First-principles data

We ran PBEsol on NbAs2 (C2/m) (compare: mixture) and found that its band gap in PBEsol is 0.00 eV. As measured, it has a band gap of 0 eV (a metal, no gap). When bridgmanite (MgSiO₃) (Pnma) (compare: structure) is calculated with PBEsol, the band gap in PBEsol is 5.78 eV. Experiment gives MgSiO3 (enstatite, Pbca) a band gap of 8.8 eV (300 K, normal-incidence specular reflectance).